Simulation summary

hybrid DFT (HSE06) gives Ag1 Ga1 S1 Se1 in Cc, No. 9 a calculated band gap of 1.78 eV. Experiment gives Ag1 Ga1 S1 Se1 (alloy, I-42d) a band gap of 2.33 eV (nanostructure, UV-vis absorption edge extrapolation).
G0W0 with spin-orbit coupling gives boron monoselenide in R3̄m, No. 166 a calculated band gap of 3.10 eV.
hybrid DFT (HSE06) gives SrCaYBiO6 in P21 a calculated band gap of 3.83 eV.
HSE06+D3 gives Hg1 Se2 Te1 in C2/m, No. 12 a calculated band gap of 0.88 eV.
HSE06+D3 gives cesium tetrafluorobromate in Immm, No. 71 a calculated band gap of 5.36 eV.
hybrid DFT (HSE06) gives LiLaSe2 in R-3m a calculated band gap of 2.47 eV.
DD-r2SCANH with spin-orbit coupling gives defect chalcopyrite zinc indium telluride a calculated band gap of 1.61 eV. Measurements on it find a band gap of 1.4 eV (indirect, photoconductivity).
hybrid DFT (HSE06) predicts that K1 Li3 O4 Ti1 in P1̄, No. 2 has a calculated band gap of 6.46 eV.
DFT (r2SCAN) predicts that Ge1 Si1 Te3 in P1̄, No. 2 has a calculated band gap of 1.50 eV.
TASK predicts that Ti3GeO8 in C222 has a calculated band gap of 3.18 eV.
hybrid DFT (HSE06) gives ordered Mg₀.₂₅Zn₀.₇₅S in P4̄3m, No. 215 a calculated band gap of 3.58 eV. Measurements on Mg0.25Zn0.75S (alloy, P63mc) find a band gap of 3.95 eV (film, 300 K, optical transmission).
DD-r2SCANH predicts that Dy1 K1 Te2 in R3̄m, No. 166 (remark: 4f levels left out) has a calculated band gap of 2.45 eV.